| formula | space group | system | method | remark | atomic volume [Å3/atom] | measured |
|---|---|---|---|---|---|---|
| magnesium cadmium zinc oxide (Mg2CdZnO4) | R3m | +2% uniaxial strain along [0001] | DFT-PBEsol | - | 10.4 | - |
| Au2Al | P21/m | - | DFT-PBEsol | - | 16.8 | - |
| N | P63/mmc | at 1.5 GPa | r2SCAN+D3(BJ) | doubtful: two programs disagree under rVV10 | 17.1 | - |
| NaScTiPbO6 | R3 | - | DFT-r2SCAN | - | 12.1 | - |
| Ca2CuO3 | Immm | -2% biaxial strain in the (100) plane | DFT-PBEsol | - | 11.8 | unstrained Ca2CuO3 (Immm): volume = 12.56 Å³/atom (diffraction) |
| Ti-Mn-Co-Sn compound TiMnCoSn | F-43m | +3% biaxial strain in the (001) plane | DFT-PBEsol | - | 14.0 | - |
| LiS8 | C2/m | - | r2SCAN+D3(BJ) | - | 20.6 | - |
| indium aluminum sulfide (InAlS3) | R3m | - | vdW-DF2 | - | 24.7 | - |
| cesium lithium gold bromide (CsLi2Au3Br6) | C2/m | - | r2SCAN+SOC | - | 33.3 | - |
| Mn2HgSeTe2 | Cm | - | DFT-PBEsol | not the ground state | 29.4 | - |
| Sn3Se4Te2 | P3m1 | at 2 GPa | rVV10 | doubtful: it relaxed to a cell whose proportions differ from the given one's by over 8% | 27.2 | - |
| rubidium cadmium indium bromide (RbCdInBr6) | P312 | - | optPBE-vdW | - | 36.7 | - |
| TlHF2 | R-3m | - | DFT (LDA) | - | 18.1 | - |
| CaGe2Zn2 | I4/mmm | - | DFT (LDA) | - | 18.0 | volume = 19.23 Å³/atom (diffraction) |
| Pt-Au-Al compound PtAuAl4 | P4/mmm | - | DFT-r2SCAN | - | 17.7 | - |
| tin lead silicide (Sn2PbSi) | P3m1 | at 1.5 GPa | r2SCAN+SOC | - | 31.4 | - |
| titanium gallium nitride (Ti6GaN) | R-3 | - | DFT-r2SCAN | - | 15.2 | - |
| iridium thallium aluminum boride (Ir4Tl4AlB) | C2/m | - | DFT (LDA) | - | 17.2 | - |
| Rh2Cl2IBr3 | P1 | - | HSE06+D3 | - | 26.8 | - |
| gallium antimonide (GaSb) | - | +1% biaxial strain in the (001) plane | mBEEF | - | 29.5 | - |
| zirconium platinum sulfide (Zr2PtS6) | P-3m1 | +3% uniaxial strain along [1-100] | DFT (LDA) | - | 20.0 | - |
| hexagonal WC | P-6m2 | +1.6% uniaxial strain along [0001] | optPBE-vdW | - | 10.8 | unstrained WC (P-6m2): volume = 10.38 Å³/atom (300 K, diffraction) |
| W-Ni-In compound WNi3In2 | P4/mmm | - | SCAN+rVV10 | - | 14.1 | - |
| hexagonal BaBr2 | - | -1.5% uniaxial strain along [1-100] | PET-OMat-S+D3(BJ) (machine-learned potential) | - | 33.7 | unstrained BaBr2 (Pnma): volume = 33.90 Å³/atom (diffraction) |